First-principles data

Compound	Symmetry	System	measured	Functional	Result
CuPb$_2$As$_3$	Cc	-	-	r2SCAN meta-GGA	minimum first-shell distance around As 2.361 Å; longest As–neighbour distance in the first coordination sphere 2.386 Å
GaScGe$_2$O$_7$	C2	-	-	r2SCAN meta-GGA	average Ga-site bond length (6 nearest neighbors) 2.003 Å
Pt3Al	Pm-3m	-1.2% biaxial strain in the (001) plane	-	HSE06 hybrid DFT	density of electronic states g(E) within roughly 0.2 eV on either side of the Fermi level 0.551 states/eV per atom; average v$_F$ 4.569 10⁵ m/s; strain energy per atom 4.588 meV per atom; average in-plane normal stress (+ tensile, − compressive) -4.470 GPa
GeBi$_4$Te$_7$	P-3m1	-1.6% uniaxial deformation along [11-20]	unstrained GeBi4Te7 (layered, alternating Bi2Te3 quintuple and GeBi2Te4 septuple layers, PbBi4Te7 type, P-3m1): band gap = 0.17 eV (single crystal, 23 K, ARPES)	MS-PBEl	theoretical band gap 0.58 eV
rhombohedral NaLaIn2I6	R3, rhombohedral	-	-	PET-OMAD-S (machine-learned potential)	lowest optical-branch frequency at the BZ center (negative for an imaginary mode) -42.00 1/cm
Rb$_2$NaInI$_4$	P2/m	-	-	PET-OMAD-S+D3(BJ) (machine-learned potential)	lowest optical-branch frequency at the BZ center (negative for an imaginary mode) 18.37 1/cm
LiSc$_2$NbO$_6$	R3	-	-	HSE06 hybrid DFT	theoretical direct band gap 5.629 eV
RbKNa2SeS	Imm2	-	-	r2SCAN meta-GGA	density 2.738 g/cm^3; average nearest-neighbor distance 3.004 Å; cell length a 6.684 Å; unit-cell parameter b 6.703 Å; cell length c 15.25 Å; average nearest-neighbor distance around Se (CN = 4) 2.910 Å